Computed values

compound	space group	case	experiment	functional	remark	result
HfO2	P42/nmc	(100) surface, 5.4 Å film	-	PBEsol	-	mean distance to the nearest neighbour 2.052 Å; distance between the film's outermost nuclei 3.740 Å; shortest distance between two atoms 2.020 Å
ordered Sn0.5Ge0.5Se0.25Te0.75	Cm, monoclinic	-	-	LDA	doubtful: the gap is so narrow that the bands may be inverted	electron effective mass 0.20 m_e
wulfenite (PbMoO4)	I41/a	Nb substituting for Mo, 1 in 4	-	PBEsol	doubtful: the moment doesn't fit the electron count, so bands are partly filled on this k-mesh	net spin moment of the cell 0.528 μB; largest spin moment on one atom 0.045 μB
TaNbN2	P-6m2	-	-	MACE-MPA-0 (machine-learned potential)	-	formation energy -1.09 eV/atom
FeSi-type RuSi	-	-	band gap = 0.26 eV (electrical transport)	HSE06	-	theoretical widest gap near the Fermi level 0.892 eV; theoretical gap between filled and empty levels 0.892 eV
CuAuO	Cmme, orthorhombic	neutral Au vacancy defect, 24-atom cell, chemical potentials of the pure elements	-	r2SCAN	doubtful: it includes the strain energy of another functional's geometry	formation energy -0.11 eV
NiTiSi2 (100) surface	Pmn21, orthorhombic	film 5.7 angstroms in thickness	-	PBEsol	-	mean distance to the nearest neighbour 2.391 Å; distance between the film's outermost nuclei 4.066 Å; shortest distance between two atoms 2.285 Å
gamma-TaNO (001) surface	-	film 12.8 angstroms in thickness	-	PBE	-	electron affinity 4.27 eV
MgV2O6	C2/m	neutral Mg-on-V antisite, 27-atom cell	-	PBEsol	-	theoretical widest gap near the Fermi level 0.994 eV; theoretical gap between filled and empty levels 0.994 eV
ordered Cd0.5Hg0.5Se0.5Te0.5 (11-20) surface	P3m1, trigonal	film 4.5 angstroms in thickness	-	LDA	-	electron affinity 4.01 eV
Al4Li5	C2/m, monoclinic	substitutional Ge impurity at the Al site (next to 3 Al and 11 Li), 1/32 substitution	-	r2SCAN	-	density of states within about 0.4 eV of the Fermi level 0.141 states/eV per atom
TaAgK2S4 (010) surface	Fddd, orthorhombic	film 13.5 angstroms in thickness	-	PBE	-	ionization potential 5.03 eV
ordered In0.75Ga0.25Te0.5Se0.5	P3m1, trigonal	substitutional Cl impurity at the Se site (next to 3 Ga), 1/8 substitution	-	SevenNet-0+D3(BJ) (machine-learned potential)	-	substitution energy -0.36 eV
CdHgTe2	R3m	(11-20) surface, 6.9 Å film	-	PBEsol	-	surface energy 0.24 J/m2
Ag (111) surface	Fm-3m, cubic	film 4.7 angstroms in thickness	-	PBE+D3(BJ)	doubtful	density of states within about 0.2 eV of the Fermi level 0.300 states/eV per atom
Y2Sc2In3N7	Imm2	C substituting for N (site 1 of 7), 7.14% C	-	PBEsol	doubtful: the moment doesn't fit the electron count, so bands are partly filled on this k-mesh	net spin moment of the cell 0.624 μB; largest spin moment on one atom 0.200 μB
GeSi2	C2/m, monoclinic	neutral Si vacancy defect (site 3 of 4), supercell of 72 atoms	-	PBEsol	-	theoretical gap between filled and empty levels 0.000 eV
ordered Ge0.25Si0.75O2	C2, monoclinic	neutral F interstitial, supercell of 24 atoms	-	PBEsol	-	net spin moment of the cell 1 μB; largest spin moment on one atom 0.284 μB
Ti2Cl3Br3	-	Pb substituting for Ti in a sheet, 1 in 8	-	RPBE	-	net spin moment of the cell 5.998 μB; largest spin moment on one atom 0.780 μB
MgO (110) surface	Fm-3m, cubic	film 7.5 angstroms in thickness	MgO (Fm-3m): ionisation energy = 6.7 eV (MIES)	PBE	-	ionization potential 4.62 eV
ordered CuIn0.5Al0.5O2	C2/m, monoclinic	-	-	PBEsol	-	formation energy -1.60 eV/atom
GaS	R-3m, rhombohedral	two-dimensional crystal, 3-layer slab	-	r2SCAN+D3(BJ)	-	cleavage energy 0.27 J/m2
base-centered orthorhombic (BCO) TiNi	-	-	-	PBEsol	-	density of states within about 0.2 eV of the Fermi level 0.645 states/eV per atom
BiSbSeTe2	Pm	-	-	LDA	-	bulk modulus 39 GPa
Ti3AgS3	P63/mmc	(0001) surface, 8.9 Å film	-	PBEsol	doubtful: it includes the strain energy of another functional's geometry	surface energy 0.87 J/m2
SnPdAg2 (001) surface	Pmmn, orthorhombic	film 10.3 angstroms in thickness	-	LDA	-	mean distance to the nearest neighbour 2.772 Å; distance between the film's outermost nuclei 8.485 Å; shortest distance between two atoms 2.745 Å
RhLaSi3	I4mm, tetragonal	substitutional Ga impurity at the Si site (5-fold site), 1/15 substitution	-	r2SCAN	-	substitution energy 0.02 eV
SnHfGe2Si4O16	C2, monoclinic	-	-	HSE06	doubtful: it includes the strain energy of another functional's geometry	energy of mixing from SnGeSi2O8 and HfGeSi2O8 in the C2 structure 0.449 meV/atom
TiS3	-	neutral S vacancy (3-fold site) in a sheet, 32-atom cell	-	LDA	doubtful	electron affinity 5.33 eV
AlIn2AsSb2	P3m1, trigonal	-	-	PBEsol	-	lattice constant a 4.410 Å; lattice constant c 10.87 Å
CoIrSi2	P21, monoclinic	-	-	PBEsol	-	shortest distance between two atoms 2.335 Å
AlGa2PSb2 (11-20) surface	P3m1, trigonal	film 6.3 angstroms in thickness	-	PBEsol	doubtful: the gap is so narrow that the bands may be crossed or inverted	theoretical smallest direct gap 0.219 eV